{"formula": "Sn", "sg": "Cmcm", "xc": "GGA-PBEsol", "volume [Å³/atom]": 37.7, "expt.": "Sn (I41/amd): volume 27.05 Å³/atom (diffraction)"}
{"formula": "(110)-oriented In2SbBi surface", "sg": "I-42d, #122", "case": "4.7 Å thick film", "xc": "DFT-LDA", "ionization potential [eV]": 4.64}